Calculated properties

Calculations on ZrNCl [R-3m] with HSEsol yield a calculated bandgap energy of 2.73 eV. In experiments on it, the band gap is 3.0 eV.
With DFT-PBEsol, we obtain for cubic RbBH$_{4}$ (001) [F-43m] (13.9 Å thin film) a VBM depth below vacuum of 6.42 eV.
Calculations on the (001) surface of baddeleyite-type NbNO [P21/c] (5.1 Å film) with PBE0@PBE yield a VBM depth below vacuum of 7.91 eV.
Calculations on FeCo$_{2}$Ni (110) [P4/mmm] (6.9 Å thin film) with SevenNet-l3i5 (machine-learned potential) yield a surface energy γ of 2.52 J/m2.
With WC, we obtain for As substituting for S in a sheet of GaS (under +1.2% of biaxial strain in its plane, 25% As) (remark: doubtful: the moment doesn't fit the electron count, so bands are partly filled on this k-mesh) a calculated largest gap near E$_{F}$ of 1.080 eV and a calculated gap between the highest occupied and lowest unoccupied levels of 0.000 eV.
Calculations on a sheet of ReSTe [P6$_{3}$mc] (3 monolayers) with PBE+D3(BJ) (remark: doubtful) yield a work function Φ of 3.78 eV.
Calculations on TiTaNbC$_{3}$ [I4mm] with DFT-PBE yield a DOS near E$_{F}$ (about ±0.4 eV) of 0.330 states/eV per atom.
With PET-OMat-S+D3(BJ) (machine-learned potential), we obtain for La substituting for Y in Na3CaYSe4 [P-43m] (1 in 4) a substitution energy E$_{sub}$ of -0.46 eV.
Calculations on In$_{4}$Ga$_{4}$Sb$_{3}$AsBi$_{4}$ [R3m] with DFT-PBEsol yield an average volume per atom of 32.6 Å3/atom.
With DFT-PBEsol, we obtain for the (100) surface of LaSi2TaO8 [I-4m2] (3.4 Å film) a calculated minimum direct band gap of 1.795 eV.
With DFT-PBEsol, we obtain for Ba$_{3}$Ca$_{3}$Hg$_{4}$ [Amm2] an average volume per atom of 35.2 Å3/atom.
With DFT (r2SCAN), we obtain for Ti$_{6}$Ir$_{7}$Al$_{16}$ [Fm-3m] (remark: doubtful) a DOS near E$_{F}$ (about ±0.4 eV) of 0.429 states/eV per atom.